NiAs2 in Pa-3, lattice fixed to that of PtAs2; MACE-MPA-0 (machine-learned potential) (remark: without LO-TO splitting); maximum zone-center phonon frequency (no LO-TO splitting): 192 cm^-1
YScAlN3 in Imm2; GGA-PBE (remark: doubtful); ε_∞ (isotropic average): 9.129; static refractive index n(0) averaged over directions: 3.021
simple cubic Bi in Pm-3m; GGA-PBE; cell volume per atom: 34.9 Å³ per atom [lab value: Bi (R-3m): volume 35.38 Å³/atom (diffraction)]
AlB2-type TiB2 in P6/mmm, at 4 GPa; GGA-PBEsol; a: 3.005 Å; unit cell dimension c: 3.166 Å; density: 4.661 g cm⁻³; mean nearest-neighbour distance: 1.940 Å; shortest B–neighbor distance in the first coordination shell: 1.735 Å; d_max from B to its first coordination shell: 1.735 Å [lab value: TiB2 (P6/mmm) at ambient pressure: a = 3.028, c = 3.228 Å, density 4.51 g/cm³ (ceramic, hot pressed)]
Mn5B2Si in I4/mcm; GGA-PBEsol; formation enthalpy: -0.48 eV atom⁻¹
Ga2AlAs3 in P3m1; GGA-PBEsol; bulk elastic modulus: 71 GPa
VNbO4 in Cmmm, at a pressure of 4 GPa; AM05; D(E) averaged from about 0.2 eV below to about 0.2 eV above E_F: 0.575 states/eV per atom; spin polarization around the Fermi energy: 81.98 %; largest atomic spin magnetic moment: 1.415 μB
Zr4Ti3N7 in C2/m, biaxially strained by +1% in the (001) plane; MACE-MPA-0 (machine-learned potential); E_strained − E_unstrained: 2.943 meV per atom; direction-averaged in-plane stress σ_ip (positive for tension): 4.203 GPa
Mg2GeSiO6 in Cc; RPBE; ε_∞ (isotropic average): 2.924; static refractive index n(0) averaged over directions: 1.710
Au4C3 in R-3m; GGA-PBEsol; cell volume per atom: 14.1 Å³ per atom
Pt3Fe in Pm-3m, lattice fixed to that of Pt3Sn; GGA-PBE; D(E) averaged from about 0.2 eV below to about 0.2 eV above E_F: 1.127 states/eV per atom; avg. Fermi velocity v_F: 2.829 10⁵ m/s; spin polarization around the Fermi energy: -38.09 %; Hill-averaged shear modulus G_H: 50.98 GPa; E_VRH: 133.6 GPa; elastic constant C11: 173.0 GPa
BaCaNb2O6 in P4/mmm, biaxially strained by -3% in the (001) plane; PET-OMat-S (machine-learned potential); cell volume per atom: 13.2 Å³ per atom